Simulation summary

compound & symmetry & system & functional & remark & result & measured \\
\hline
FePd3Cu & Cmcm & (100) surface, 3.9 Å film & DFT (LDA) & - & density of states N(E) averaged over approximately E$_{F}$ ± 0.2 eV 0.887 states/eV per atom; largest local spin magnetic moment μ$_{spin}$ 3.370 Bohr magnetons & - \\
BaZn2 & Imma & (110) surface, 4.2 Å film & AM05 & doubtful: it includes the strain energy of another functional's geometry & surface formation energy 0.96 J m⁻² & - \\
ordered Ti₂Mo₀.₅W₀.₅P₂ & P4/m & - & DFT (PBEsol) & - & atomic volume 13.8 Å³ per atom & - \\
Ni3Al2ZnGa & C2/m & - & DFT (r2SCAN) & - & mean interatomic distance between zinc and its 6 nearest neighbouring atoms 2.462 Å; mean interatomic distance between aluminum and its 6 nearest neighbouring atoms 2.457 Å & - \\
Ti$_{3}$Fe$_{2}$Ga & #123 & (110) face, 8.2 Å film & DFT (PBEsol) & - & density of states N(E) averaged over approximately E$_{F}$ ± 0.2 eV 0.661 states/eV per atom & - \\
TiNi$_{2}$Al & #225 & (110) face, 8.2 Å film & DFT (r2SCAN) & - & calculated band gap 0.00 eV & bulk TiNi2Al (Heusler, Fm-3m): band gap = 0 eV (a metal, no gap) \\
SrLa$_{2}$SnO$_{6}$ & #14 & - & MACE-MPA-0 (machine-learned potential) & - & atomic volume 16.2 Å³ per atom & - \\
ordered GeS$_{0.25}$Se$_{0.75}$ & #7 & - & DFT (LDA) & - & calculated largest gap near E$_{F}$ 0.840 eV; calculated energy gap between occupied and unoccupied states 0.840 eV & GeS0.25Se0.75 (alloy, Pnma): band gap = 1.27 eV (nanostructure, diffuse reflectance) \\
Ga$_{2}$Al$_{2}$AsSb$_{3}$ & #1 & neutral missing aluminum atom (next to 2 As and 2 Sb), 32-atom cell, from the pure elements & DFT (PBEsol) & doubtful & E$_{f}$ 2.54 eV & - \\
Zr$_{3}$RuLiZn & #139 & - & DFT (r2SCAN) & - & v$_{t}$ (polycrystal) 2.735 km/s; Debye temperature Θ$_{D}$ from the average sound velocity 346.8 K & - \\
Hf$_{2}$NiAsP & #194 & (10-10) face, 6.5 Å film & PBEsol+DMFT & - & max. long-lived d moment (PM state) 0.065 Bohr magnetons; largest unscreened (instantaneous) d-shell local moment 1.030 Bohr magnetons; effective mass enhancement 1.068 & - \\
Mg$_{6}$AuZn & #12 & cadmium on the gold site, 1 in 4 & DFT (r2SCAN) & - & length of lattice vector a 6.592 Å; lattice parameter b 6.567 Å; unit-cell edge length c 8.114 Å; mean dopant–neighbour distance over the 8 closest atoms 2.915 Å; ΔV/V (per-atom volumes) 1.411 % & - \\